First-principles data

| crystal | space group | method | cell volume per atom [Å3/atom] | lab value |
|---|---|---|---|---|
| SrCa3O4 | Cmmm | r²SCAN | 14.6 | - |
| cubic Cr4SnSe8 (chromium tin selenide) | F-43m, cubic | r²SCAN | 23.4 | - |
| triclinic Bi5CoFe4O15 (bismuth cobalt iron oxide) | P1, triclinic | r2SCAN+U | 13.5 | - |
| Pd3Ag5 | R-3m | r2SCAN+rVV10 | 16.0 | - |
| cubic Au-Bi compound AuBi2 | Pa-3, cubic | r2SCAN+rVV10 | 27.8 | - |
| monoclinic PdSiS3 | C2/m, monoclinic | r²SCAN | 25.5 | - |
| orthorhombic Rb2P2S6 | Immm, orthorhombic | r2SCAN+rVV10 | 26.7 | - |
| tetragonal Sr3Nb2O7 (strontium niobium oxide) | I4/mmm, tetragonal | r²SCAN | 14.0 | - |
| cubic U-Mn compound UMn | Fd-3m, cubic | r²SCAN | 16.7 | - |
| orthorhombic CaNb3O6 (calcium niobium oxide) | Immm, orthorhombic | r²SCAN | 12.2 | - |
| cubic Sr-Mg-In compound Sr4MgIn3 | Im-3m, cubic | r²SCAN | 33.9 | - |
| CaH4As2O8 | P-1 | r2SCAN+rVV10 | 10.6 | volume 10.99 Å³/atom (diffraction) |
| Sc3IrAg2 | Cmmm | r²SCAN | 18.7 | - |
| hexagonal Sr-Cu-Bi compound SrCuBi | P63/mmc, hexagonal | r²SCAN | 27.7 | - |
| orthorhombic SrMgH4 (strontium magnesium hydride) | Cmc21, orthorhombic | r²SCAN | 12.4 | - |
| Pb3As2 | R-3m | r²SCAN | 29.5 | - |
| hexagonal Hf-Ru-Bi compound Hf6RuBi2 | P-62m, hexagonal | r²SCAN | 21.7 | - |
| hexagonal YbFe6Ge6 (ytterbium iron germanide) | P6/mmm, hexagonal | r²SCAN | 14.2 | - |
| tetragonal Ca4Zn2N (calcium zinc nitride) | I41/amd, tetragonal | r²SCAN | 23.6 | - |
| Bi2Si3O9 | P63/m | HSE06 | 14.1 | - |
| orthorhombic Ti2ZnGe3 (titanium zinc germanide) | Amm2, orthorhombic | r²SCAN | 15.7 | - |
| monoclinic SrCa2Si6 (strontium calcium silicide) | C2/m, monoclinic | r²SCAN | 22.1 | - |
| monoclinic Pd5Se4 (palladium selenide) | P21/c, monoclinic | r²SCAN | 18.8 | - |
| AgCdInSe3 | Cm | r2SCAN+rVV10 | 27.9 | - |